orthorhombic NiCu<sub>2</sub> (Cmmm) / EAM (force field) / average volume per atom 11.5 Å^3/atom
rhombohedral MgScInSiO<sub>6</sub> (R3), on the lattice of MgAlInSiO6 / HSE12s / computed band-gap energy 5.92 eV
MnCo2Zn3 (Cmmm), +1% biaxial strain in the (001) plane / DFT-LDA / computed band-gap energy 0.00 eV
tetragonal BaEuCu<sub>2</sub>Se<sub>2</sub>F<sub>2</sub> (P4mm) / r2SCAN meta-GGA / magnetic moment per atom 0.87 μ_B/atom
tetragonal Co<sub>2</sub>RuNi<sub>2</sub>Al<sub>5</sub> (P4mm) / DFT-LDA / density of states within about 0.2 eV of the Fermi energy 0.498 states/eV per atom / spin polarization near the Fermi level 1.87 % / largest on-site spin moment 0.117 μB
orthorhombic gallium tantalate (P2<sub>1</sub>2<sub>1</sub>2) / HSE06 hybrid DFT / mass density 8.073 g/cm3 / average nearest-neighbor distance 1.938 Å
orthorhombic ZrPtSi (Pnma), +2.4% uniaxial strain along [100] / r2SCAN meta-GGA / average volume per atom 16.5 Å^3/atom; vs measured: unstrained ZrPtSi (Pnma): volume 16.17 Å³/atom (295 K, diffraction)
monoclinic InSH (Pm), -1% uniaxial strain along [001] / rev-vdW-DF2 / CBM effective mass 0.31 mₑ
monoclinic thionyl chloride (P2<sub>1</sub>/m) / rev-vdW-DF2 / formation enthalpy -0.73 eV atom⁻¹
trigonal In<sub>4</sub>Al<sub>2</sub>N<sub>3</sub>P<sub>3</sub> (P3m1) / DFT (PBEsol) / density of states within about 0.4 eV of the Fermi energy 0.084 states/eV per atom
monoclinic Ru<sub>7</sub>Ga<sub>3</sub> (C2/m) / r2SCAN meta-GGA / density of states within about 0.2 eV of the Fermi energy 0.749 states/eV per atom / VRH shear modulus G 87.48 GPa / Young's modulus (Voigt–Reuss–Hill average) 235.4 GPa / polycrystalline Poisson's ratio ν (Hill average) 0.345 / polycrystalline longitudinal sound velocity 5.779 km s⁻¹ / transverse wave speed c<sub>T</sub> in a polycrystalline solid 2.809 km s⁻¹
AuCuGaAl (F-43m), on the lattice of NiCuGaAl / r2SCAN meta-GGA / density of states within about 0.2 eV of the Fermi energy 0.270 states/eV per atom / mean magnitude of the group velocity on the Fermi surface 7.870 10⁵ m/s